DFT results

1. PtRhTa2 (Cmmm): MACE-MPA-0 (machine-learned potential) volume per atom 16.2 Å³/atom
2. CoRu4Zr5 (P4/mmm), external pressure of 12 GPa: r²SCAN volume per atom 16.1 Å³/atom
3. Ba3Fe2Se9Sr (P3m1), external pressure of 1.5 GPa: PET-OMat-S (machine-learned potential) (remark: not the ground state) volume per atom 28.7 Å³/atom
4. Ti5Ni3 (P4/mmm), +1.2% biaxial strain in the (001) plane: r²SCAN volume per atom 14.3 Å³/atom
5. Al6ScY2Zn6 (Fmmm), -2.4% uniaxial strain parallel to [001]: HISS volume per atom 17.7 Å³/atom
6. F6GeLiRb (P312): PBEsol+D3(BJ) volume per atom 15.1 Å³/atom
7. C4Cl4S3 (P-1), at 4.5 GPa: rVV10 volume per atom 17.1 Å³/atom; vs experimental value: C4Cl4S3 (P-1) at ambient pressure: volume 21.18 Å³/atom (180 K, diffraction)
8. Nb3Ta10 (P-1), external pressure of 6 GPa: r²SCAN volume per atom 17.6 Å³/atom
9. wurtzite MgS (P63mc): DFT-LDA volume per atom 21.9 Å³/atom; vs experimental value: MgS (Fm-3m): volume 17.61 Å³/atom (diffraction)
10. Pt2S3Se3Sn (P3m1), under biaxial strain of -0.8% in the (0001) plane: r²SCAN+D3(BJ) volume per atom 21.2 Å³/atom
11. epsilon carbide (CFe3): GGA-PBEsol volume per atom 9.7 Å³/atom; vs experimental value: CFe3 (Pnma): volume 9.69 Å³/atom (240 K, diffraction)
12. D019 InTi3, under biaxial strain of -0.5% in the (0001) plane: GGA-PBEsol volume per atom 17.3 Å³/atom